DFT results

* zinc-blende GaN in F-43m: LDA volume 11.2 Å³/atom; vs measured: GaN (P63mc): volume = 11.52 Å³/atom (diffraction)
* Al$_3$Ga$_3$As$_4$Sb$_2$ in Cm, #8: r2SCAN+D3(BJ) hole mass (harmonic mean over directions) 0.174 m_e
* Mg$_4$S$_3$Te in Pm, #6: HSEsol calculated widest gap near the Fermi level 2.813 eV, calculated gap between filled and empty levels 2.813 eV
* NbWGe$_2$Si$_2$, film with its surfaces parallel to the (100) planes, roughly 12 angstroms thick, using the ordered phase's crystallographic axes: r2SCAN density of states within about 0.2 eV of the Fermi level 0.498 states/eV per atom
* NiFe in R$\bar{3}$m, #166, (10$\bar{1}$0) surface, 5.0 Å thick film: LDA work function 4.63 eV
* Zn$_6$SSe$_5$ in Cm, #8, (010) surface, 6.0 Å thick film: PBE surface energy 0.34 J/m2
* molybdenum nickel boride in Immm, #71: LDA formation energy -0.54 eV/atom
* GeSi$_5$N$_8$ in I$\bar{4}$, #82: HSE06 calculated widest gap near the Fermi level 5.318 eV, calculated gap between filled and empty levels 5.318 eV
* low cristobalite (silicon dioxide), (001) surface, 7.0 Å thick film: HSE06@PBE calculated band gap 5.48 eV; vs measured: bulk SiO2 (phase not stated): band gap = 9.0 eV (300 K)
* 1T-SnSe2 in P-3m1, sheet, 2 layers: PBE+D3(BJ) mean distance to the nearest neighbour 2.730 Å, height between the outermost atoms 9.191 Å, mean spacing of the layers 5.996 Å
* W$_3$MoS$_7$Te in Cm, #8, nanosheet, number of layers: 1: PBE+D3(BJ) (remark: doubtful) ionization energy 5.22 eV
* magnesium indium sulfide in I4$_1$/amd, #141, point defect Ag$_\text{Mg}$, 1 out of 4: PBE (remark: doubtful: it includes the strain energy of another functional's geometry) substitution energy 3.31 eV
* alpha-tantalum hemicarbide in P$\bar{3}$m1, #164, (11$\bar{2}$0) surface, 7.7 Å thick film: MACE-MPA-0 (machine-learned potential) surface energy 3.07 J/m2
* Nb$_2$WCrN$_2$ in P4mm, #99: PBE bulk modulus 293 GPa
* CsKH2F4 in I422, (100) surface, 14.8 Å film: PBE+D3(BJ) (remark: doubtful: it includes the strain energy of another functional's geometry) surface energy 0.18 J/m2
* orthorhombic dicalcium silicide, neutral point defect V$_\text{Ca}$ (3-fold site), supercell of 24 atoms: r2SCAN mean outward shift of the defect site's first shell of neighbours 0.169 Å, largest shift of a host atom 0.271 Å